Simulation summary

Sc3Rh4Bi (R-3m); r²SCAN; average volume per atom: 17.1 Å³/atom
SrPd3Se4 (Pm-3n); r²SCAN; average volume per atom: 22.1 Å³/atom
PdCuSb4 (P2_1/c); r²SCAN; average volume per atom: 22.8 Å³/atom
Ca6VN5 (P6_3/mcm); r²SCAN; average volume per atom: 17.3 Å³/atom
Fr3RhH6 (Fm-3m); r²SCAN; average volume per atom: 20.1 Å³/atom
Sr2(OH)2BrCl (P3m1); r²SCAN; average volume per atom: 19.4 Å³/atom
RbNa2NpI6 (R3); r2SCAN+rVV10; average volume per atom: 42.4 Å³/atom
BaMg2 (Fd-3m); r²SCAN; average volume per atom: 34.3 Å³/atom [measured: BaMg2 (P63/mmc): volume 34.04 Å³/atom (293 K, diffraction)]
Sr5Ge2Si (I4/mcm); r²SCAN; average volume per atom: 32.7 Å³/atom
Ca3Pt8Ag (R3m); r²SCAN; average volume per atom: 18.2 Å³/atom
Nb6NiRh (Pm-3); r²SCAN; average volume per atom: 16.7 Å³/atom
PuRh3 (Pm-3m); r²SCAN; average volume per atom: 16.2 Å³/atom [measured: volume 16.11 Å³/atom (diffraction)]
HfPdPtCu (I-4m2); r²SCAN; average volume per atom: 15.4 Å³/atom
CeNi4B (P6/mmm); r²SCAN; average volume per atom: 12.3 Å³/atom
K2CaNiF6 (Fm-3m); r2SCAN+U; average volume per atom: 14.8 Å³/atom
Ca2Rh3 (Immm); r²SCAN; average volume per atom: 20.3 Å³/atom
SrIr4SnP2 (P4/mmm); r²SCAN; average volume per atom: 18.5 Å³/atom
SnV4S8 (F-43m); r²SCAN; average volume per atom: 19.1 Å³/atom
MgCu7 (Fm-3m); r²SCAN; average volume per atom: 12.1 Å³/atom
NiS2 (Pnnm); r²SCAN; average volume per atom: 15.6 Å³/atom [measured: NiS2 (Pa-3): volume 15.33 Å³/atom (diffraction)]
Ag8GeTe6 (P1); r2SCAN+rVV10; average volume per atom: 25.6 Å³/atom
Ti3TaSn2C2 (P3m1); r²SCAN; average volume per atom: 15.0 Å³/atom
LaEu3V4O16 (C222); r²SCAN; average volume per atom: 14.2 Å³/atom
CaY4Cu5 (P4/mmm); r²SCAN; average volume per atom: 21.1 Å³/atom
V3Ir2Pt (Imma); r²SCAN; average volume per atom: 13.8 Å³/atom
CoSi (C2/m); r²SCAN; average volume per atom: 10.6 Å³/atom
MgNb2C (P6_3/mmc); r²SCAN; average volume per atom: 16.0 Å³/atom
Sc5Ru4In (P4/mmm); r²SCAN; average volume per atom: 17.5 Å³/atom
YRhAl (P-62m); r²SCAN; average volume per atom: 19.1 Å³/atom
Hf6ZnAl (P4/mmm); r²SCAN; average volume per atom: 19.9 Å³/atom
InSb2Se (Cm); r2SCAN+rVV10; average volume per atom: 28.6 Å³/atom
Fr2TlFeO4 (I-4); r2SCAN+U; average volume per atom: 21.2 Å³/atom